Calculations on InGaAlSb$_{3}$ (space group Imm2, no. 44) (+2% (100) biaxial strain) with vdW-DF-cx yield a lowest zone-center optical phonon frequency (negative if imaginary) of 39.38 cm-1.

With PBE, we obtain for lithium metatitanate (space group Immm, no. 71) a ΔE relative to the C2/c configuration of 21.00 meV atom⁻¹.

With r2SCAN, we obtain for potassium bromide (space group Fm$\bar{3}$m, no. 225) (in the KCl lattice) a calculated minimum direct band gap of 5.536 eV. In the lab, unstrained KBr (Fm-3m) shows a band gap of 7.5 eV.

With PBE+D3(BJ), we obtain for NbW3S7Se (space group Pm) (+0.75% uniaxial strain along [010]) a longest S–neighbour distance in the first coordination sphere of 2.454 Å and a mean transverse normal strain of -0.123 %.

With LAK, we obtain for TiNbMoSi$_{6}$ (space group P2, no. 3) (+0.75% (001) biaxial strain) an average DOS within approximately ±0.2 eV of the Fermi level of 0.294 states/eV per atom.

With PBEsol, we obtain for MnRuAs (space group P$\bar{6}$2m, no. 189) (-1.5% (0001) biaxial strain) an a of 6.345 Å, a lattice parameter c of 3.635 Å, a density ρ of 9.077 g/cm^3, a mean nearest-neighbor separation of 2.467 Å, a min. Ru–1NN distance of 2.395 Å and a longest Ru–neighbour distance in the first coordination sphere of 2.441 Å. In the lab, unstrained MnRuAs (P-62m) shows a = 6.518, c = 3.619 Å.

With SevenNet-l3i5 (machine-learned potential), we obtain for SnGeC$_{14}$ (space group P$\bar{4}$m2, no. 115) a ΔH$_{f}$ of 1.02 eV per atom.

Calculations on a sheet of As4P3I3 (+4% biaxial strain in its plane) with PBE yield a mean nearest-neighbor separation of 2.549 Å, a geometric thickness (center to center of the outermost atoms) of 5.926 Å, a min. P–1NN distance of 2.290 Å and a longest P–neighbour distance in the first coordination sphere of 2.663 Å.

Calculations on VNbC$_{2}$ (space group R$\bar{3}$m, no. 166) with r2SCAN+rVV10 yield an average DOS within approximately ±0.2 eV of the Fermi level of 0.411 states/eV per atom and a mean Fermi speed of 5.016 10⁵ m/s.

Calculations on ScCu$_{2}$InO$_{4}$ (space group C2/m, no. 12) (-1.5% (010) biaxial strain) with LDA+U (remark: doubtful) yield a hole effective mass (harmonic mean over directions) of 2.371 mₑ.

With PBE0, we obtain for NaCrP$_{2}$S$_{7}$ (space group C2, no. 5) a calculated E$_{g}$ of 3.58 eV.

Calculations on Co3GeSi2 (space group Cmmm) (+2% biaxial strain in the (010) plane) with vdW-DF yield an average DOS within approximately ±0.2 eV of the Fermi level of 0.886 states/eV per atom, a spin polarisation near the Fermi level of -55.60 % and a highest spin magnetic moment among all atomic sites of 0.581 μB.

With Stillinger-Weber (force field), we obtain for CdHgSeTe (space group R3m) (+1% uniaxial strain along [0001]) a strain energy per atom of 0.585 meV atom⁻¹ and a tension-positive uniaxial stress of 0.608 GPa.

With LDA, we obtain for FeNiGe$_{2}$O$_{6}$ (space group R$\bar{3}$, no. 148) (remark: not the ground state) a net spin moment of 0.42 μB/atom.

With r2SCAN, we obtain for Y2ScInN4 (space group Cm) (-1% biaxial strain in the (001) plane) a cell volume per atom of 13.2 Å3/atom.

With LDA, we obtain for CsCl-type MnHg (space group Pm$\bar{3}$m, no. 221) (+3% (111) biaxial strain) a cell volume per atom of 16.7 Å3/atom. When unstrained MnHg (Pm-3m) is measured, the volume is 18.21 Å³/atom (diffraction).

With PET-OMat-S (machine-learned potential), we obtain for cubic calcium titanate (space group Pm$\bar{3}$m, no. 221) (remark: without LO-TO splitting) a maximum zone-center phonon frequency (no LO-TO splitting) of 559 cm-1.

Calculations on GaAl$_{2}$As$_{3}$ (space group I$\bar{4}$m2, no. 119) (+2% (001) biaxial strain) with GW (G0W0 from PBE) yield a calculated E$_{g}$ of 1.57 eV.

Calculations on Sb$_{4}$TeSe (space group P$\bar{3}$m1, no. 164) (in the Bi$_{4}$TeSe lattice) with PBEsol yield a mean nearest-neighbor separation of 2.965 Å and an average distance from the Sb site to the atoms in its nearest-neighbour shell of 3.096 Å.

Calculations on spinel magnesium gallate (space group Fd$\bar{3}$m, no. 227) (-2% (001) biaxial strain) with PBE yield a strain energy per atom of 5.739 meV atom⁻¹ and an avg. in-plane stress (+ = tension) of -4.203 GPa.

With LDA, we obtain for TaWMoP$_{3}$ (space group P3m1, no. 156) an a of 3.214 Å, a lattice parameter c of 9.630 Å, a density ρ of 10.67 g/cm^3, a mean nearest-neighbor separation of 2.443 Å, a min. W–1NN distance of 2.432 Å and a longest W–neighbour distance in the first coordination sphere of 2.442 Å.

With PBEsol, we obtain for ZrTi$_{2}$N$_{3}$ (space group C2/m, no. 12) (+1.2% (010) biaxial strain) a cell volume per atom of 10.4 Å3/atom.

With MACE-MPA-0+D3(BJ) (machine-learned potential), we obtain for In$_{3}$GaN$_{4}$ (space group Pm, no. 6) (strained +4.5% in shear between [001] and [010]) a strain energy per atom of 5.007 meV atom⁻¹ and a stress in shear of 2.433 GPa.

With HSE06, we obtain for Cs$_{2}$AgInI$_{6}$ (space group Fm$\bar{3}$m, no. 225) a calculated minimum direct band gap of 0.164 eV.

With revPBE, we obtain for Ba2TiNbTe6 (space group P-3m1) (remark: doubtful) a density of states at the Fermi level of 0.406 states/eV per atom.

With PET-OMAD-S (machine-learned potential), we obtain for beta-Ge3N4 (space group P63/m) (-1.5% biaxial strain in the (0001) plane) a cell volume per atom of 12.1 Å3/atom.

Calculations on TaGa$_{3}$ (space group I4/mmm, no. 139) with r2SCAN yield an average DOS within approximately ±0.2 eV of the Fermi level of 0.152 states/eV per atom.

With PBE, we obtain for AgAu3InBi (space group P-6m2) a ΔH$_{f}$ of 0.04 eV per atom.

Calculations on Zn2HfSnN4 (space group Pc) (+1.5% uniaxial strain along [010]) with PBEsol yield an average electron effective mass of 0.20 mₑ.

Calculations on ScInAlN$_{3}$ (space group P3m1, no. 156) with GW (G0W0 from PBE) yield a calculated minimum direct band gap of 3.557 eV.

Calculations on double perovskite LiLa$_{2}$RuO$_{6}$ (-2.25% biaxial strain parallel to (010), zero out-of-plane strain) with PBE (remark: doubtful: the gap is so narrow that the bands may be inverted) yield a hole effective mass (harmonic mean over directions) of 2.139 mₑ.

Calculations on VSeO5 (space group Pnma) with WC (remark: doubtful) yield an average DOS within approximately ±0.4 eV of the Fermi level of 0.193 states/eV per atom and a spin polarisation near the Fermi level of 86.66 %.